Compound & Space group & System & Functional & Volume [Å³/atom] & expt. \\
\hline
BaCuTeF & P4/nmm & - & r2SCAN meta-GGA & 23.0 & - \\
orthorhombic Tl$_{2}$Pt$_{3}$Se$_{4}$ & Fmmm, no. 69 & - & r2SCAN+rVV10 & 24.2 & - \\
hexagonal W$_{3}$Si$_{6}$C$_{6}$N$_{14}$ & P$\bar{6}$2m, no. 189 & no spin & r2SCAN+rVV10 & 9.8 & - \\
trigonal HfTa$_{2}$V$_{6}$ & P$\bar{3}$m1, no. 164 & - & DFT (PBE) & 15.5 & - \\
CaFeMo2O8 & P2 & - & r2SCAN+U & 12.0 & - \\
rhombohedral KPt$_{2}$S$_{3}$ & R$\bar{3}$m, no. 166 & - & r2SCAN meta-GGA & 23.2 & volume 22.63 Å³/atom (diffraction) \\
Gd2BrCl3 & P3m1 & - & r2SCAN+rVV10 & 26.9 & - \\
cubic NaBaIrH$_{6}$ & F$\bar{4}$3m, no. 216 & - & r2SCAN meta-GGA & 13.1 & - \\
CaPdSn & P-62m & - & DFT (PBE) & 22.9 & - \\
orthorhombic SiO(OH)F & P2$_{1}$2$_{1}$2$_{1}$, no. 19 & - & r2SCAN+rVV10 & 11.1 & - \\
monoclinic Tl$_{2}$O$_{2}$F & C2/m, no. 12 & - & r2SCAN+rVV10 & 18.2 & - \\
tetragonal K$_{2}$NiBrCl$_{4}$ & P4/mmm, no. 123 & - & r2SCAN+U+rVV10 & 27.8 & - \\
monoclinic NaAlF$_{4}$ & P2/c, no. 13 & - & r2SCAN meta-GGA & 11.5 & NaAlF4 (Cmcm): volume 11.84 Å³/atom (diffraction) \\
orthorhombic V$_{3}$MoSiB$_{4}$ & Pmmn, no. 59 & - & DFT (PBE) & 9.7 & - \\
tetragonal FeCoNi$_{2}$ & I$\bar{4}$, no. 82 & - & r2SCAN meta-GGA & 10.9 & - \\
orthorhombic CdPoO$_{3}$ & Pnma, no. 62 & - & r2SCAN+rVV10 & 14.1 & - \\
MgIn & P4/mmm & - & DFT (PBE) & 23.6 & volume 23.03 Å³/atom (diffraction) \\
orthorhombic BaGe$_{2}$ & Cmcm, no. 63 & - & r2SCAN meta-GGA & 29.0 & BaGe2 (I41/amd): volume 27.76 Å³/atom (diffraction) \\
tetragonal KNpO$_{4}$ & P4/nmm, no. 129 & - & r2SCAN meta-GGA & 16.1 & - \\
LaRe2Si2C & P4/mmm & no spin & r2SCAN meta-GGA & 15.7 & - \\
tetragonal Cs$_{10}$Cu$_{5}$O$_{8}$ & I4/m, no. 87 & - & r2SCAN meta-GGA & 31.5 & - \\
tetragonal La$_{4}$Ag$_{6}$O$_{4}$Se$_{5}$ & I4/mmm, no. 139 & - & r2SCAN meta-GGA & 20.3 & - \\
CsZn4SbO7 & P6_3mc & - & r2SCAN+rVV10 & 12.7 & - \\
monoclinic LiV$_{2}$O$_{4}$ & P2/m, no. 10 & - & r2SCAN+U & 10.4 & LiV2O4 (Fd-3m): volume 10.00 Å³/atom (295 K, diffraction) \\
cubic Rb$_{2}$SnI$_{6}$ & - & - & DFT (PBE) & 46.5 & volume 43.36 Å³/atom (diffraction) \\
monoclinic Pb$_{2}$YbCl$_{6}$ & C2/m, no. 12 & - & r2SCAN meta-GGA & 29.0 & - \\
orthorhombic Cs$_{2}$PdP$_{2}$ & Cmcm, no. 63 & - & r2SCAN+rVV10 & 31.1 & - \\
tetragonal Ce$_{2}$IrIn$_{8}$ & P4/mmm, no. 123 & - & DFT (PBE) & 24.9 & volume 24.19 Å³/atom (298 K, diffraction) \\
VFe3Si2 & P-3m1 & - & r2SCAN meta-GGA & 10.8 & - \\
orthorhombic BaVO$_{3}$ & Cmc2$_{1}$, no. 36 & - & r2SCAN+U & 18.0 & - \\
monoclinic SmIr$_{2}$P$_{2}$ & C2, no. 5 & - & r2SCAN meta-GGA & 18.0 & - \\
orthorhombic DyMoB$_{4}$ & Pbam, no. 55 & - & r2SCAN meta-GGA & 10.6 & - \\